{"formula": "EuMg2Sb2", "sg": "P-3m1, No. 164", "expt.": "saturation moment per atom 1.4 μB (trigonal CaAl2Si2-type, single crystal, in a saturating field, 1.8 K, isothermal magnetization up to 5.5 T)", "xc": "HSE06", "remark": "in its own antiferromagnetic order", "magnetic moment per atom [Bohr magnetons per atom]": 0.00}
{"formula": "rock-salt CaO", "sg": "Fm-3m", "expt.": "shear modulus 81 GPa, Young's modulus 200 GPa (ceramic), Poisson's ratio 0.21 (300 K, isotropic average from elastic moduli), C11 226.2 GPa (298 K, quoted from Dragoo and Spain), C12 57.81 GPa (rock salt, 298 K, sound velocities)", "xc": "vdW-DF-cx", "polycrystalline shear modulus G [GPa]": 80.8, "E_iso [GPa]": 196, "Poisson's ratio of a randomly oriented polycrystal": 0.214, "elastic modulus C11 [GPa]": 232, "elastic modulus C12 [GPa]": 55.5, "elastic modulus C13 [GPa]": 55.5}
{"formula": "CuHg(SeO3)2", "sg": "P21/c", "xc": "r2SCAN+D3", "μ_spin(Cu) [μ_B]": 0.68}
{"formula": "layered LiCoO2", "xc": "revPBE+D3", "theoretical bandgap energy [eV]": 1.12}
{"formula": "Hg3AsS4Cl", "sg": "P63mc, No. 186", "xc": "MS2", "volume [Å³ per atom]": 25.2}
{"formula": "MgCr2O4", "sg": "Cmcm", "expt.": "MgCr2O4 (Fd-3m): band gap 3.47 eV (nanostructure, UV-vis absorbance)", "xc": "optB88-vdW", "theoretical bandgap energy [eV]": 1.54}
{"formula": "B2 CsI", "expt.": "electronic permittivity 3 (mid-infrared, as embedding medium)", "xc": "r2SCAN0", "optical dielectric constant": 2.98}
{"formula": "Cs2HfF6", "sg": "P-3m1, No. 164", "expt.": "volume 19.65 Å³/atom (diffraction)", "xc": "vdW-DF-cx", "volume [Å³ per atom]": 19.7}
{"formula": "NbAu2", "sg": "P6/mmm", "expt.": "a = 4.63, c = 2.73 Å (diffraction)", "xc": "HSEsol", "a [Å]": 4.618, "unit cell dimension c [Å]": 2.703}
{"formula": "rock-salt NbC", "sg": "Fm-3m", "expt.": "formation enthalpy -33.7 kcal/mol (B1, 298 K)", "xc": "HSE06", "enthalpy of formation [eV atom⁻¹]": -0.66}
{"formula": "Ba6SbB3S12", "sg": "P21/c, No. 14", "expt.": "volume 25.59 Å³/atom (293 K, diffraction)", "xc": "revPBE", "remark": "it relaxed far from the starting structure", "volume [Å³ per atom]": 27.7}
{"formula": "alpha-Mg3Bi2", "sg": "P-3m1", "xc": "r2SCAN+D4", "volume [Å³ per atom]": 27.6}
{"formula": "crocoite (PbCrO4)", "expt.": "bulk modulus 57 GPa (powder, 295 K, X-ray diffraction in a diamond cell)", "xc": "r2SCAN+rVV10", "bulk modulus B [GPa]": 58}
{"formula": "C40 VSi2", "sg": "P6422, No. 181", "xc": "vdW-DF2", "μ_spin(V) [μ_B]": 0.00}
{"formula": "WOCl4", "sg": "I4, No. 79", "expt.": "a = 8.463, c = 3.989 Å (tetragonal, X-ray powder diffraction)", "xc": "vdW-DF-cx", "a [Å]": 8.620, "unit cell dimension c [Å]": 3.890}
{"formula": "CaV2O6", "sg": "C2/m, No. 12", "xc": "vdW-DF3-opt2", "volume [Å³ per atom]": 13.8}
{"formula": "A-type Ce2O3", "expt.": "band gap 2.4 eV (optical measurement)", "xc": "r2SCANh", "theoretical bandgap energy [eV]": 2.07}
{"formula": "chalcopyrite CdSnAs2", "xc": "r2SCAN", "elastic modulus C33 [GPa]": 75.5, "elastic modulus C44 [GPa]": 35.2, "elastic modulus C66 [GPa]": 34.1}
{"formula": "KEuGeS4", "sg": "P21, No. 4", "xc": "r2SCAN+D3", "a [Å]": 6.619, "b lattice parameter [Å]": 6.668, "unit cell dimension c [Å]": 8.509, "angle between the a and c axes [°]": 107.71}
{"formula": "olivine-type Cd2GeO4", "sg": "Pnma", "expt.": "volume 13.54 Å³/atom (diffraction)", "xc": "HSE06", "volume [Å³ per atom]": 13.8}
{"formula": "scheelite-type LiGdF4", "xc": "PBE", "theoretical smallest direct gap [eV]": 4.73}
{"formula": "γ-Si3N4", "sg": "Fd-3m", "expt.": "Si3N4 (P63/m): volume 10.40 Å³/atom (295 K, diffraction)", "xc": "r2SCAN", "volume [Å³ per atom]": 8.2}
{"formula": "Cs2PdSe8", "sg": "I41/acd, No. 142", "xc": "r2SCAN+D4", "a [Å]": 15.103, "unit cell dimension c [Å]": 12.963}
{"formula": "NaCl-type SrSe", "expt.": "zone-centre TO phonon 141 cm⁻¹", "xc": "SCAN", "frequency of the q = 0 transverse optical mode [1/cm]": 141}
{"formula": "AuSe", "sg": "C2/m, No. 12", "expt.": "a = 8.355, b = 3.663, c = 6.262 Å (X-ray diffraction, on the paper's own axes)", "xc": "HSEsol", "a [Å]": 8.628, "b lattice parameter [Å]": 3.661, "unit cell dimension c [Å]": 6.283, "angle between the a and c axes [°]": 105.44}
{"formula": "clinopyroxene LiCrGe2O6", "sg": "P21/c, No. 14", "xc": "PBE", "remark": "in its own antiferromagnetic order", "magnetic moment per atom [Bohr magnetons per atom]": 0.00}
{"formula": "tetragonal LaC2", "sg": "I4/mmm, No. 139", "expt.": "volume 16.95 Å³/atom (diffraction)", "xc": "revTPSS", "volume [Å³ per atom]": 16.9}
{"formula": "TbB2", "sg": "P6/mmm, No. 191", "expt.": "volume 12.20 Å³/atom (diffraction)", "xc": "HSE06+D3", "volume [Å³ per atom]": 11.8}
{"formula": "MgAl2O4 spinel", "expt.": "a = 8.08 Å", "xc": "r2SCAN", "a [Å]": 8.094}
{"formula": "spinel CdCr2O4", "sg": "Fd-3m", "xc": "r2SCANh", "theoretical bandgap energy [eV]": 3.51}
{"formula": "CeNiC2", "sg": "Amm2, No. 38", "xc": "r2SCAN+D3, Reuss's bound, as under hydrostatic pressure", "bulk modulus B [GPa]": 140}
{"formula": "B2 ScAu", "expt.": "a = 3.37 Å (diffraction)", "xc": "BEEF-vdW", "a [Å]": 3.425}